Benchmark for La2Fe25P12 (Pbam)

Volume. Calculations give 12.53 Å³/atom with r²SCAN. Measurements give 12.48 Å³/atom (diffraction).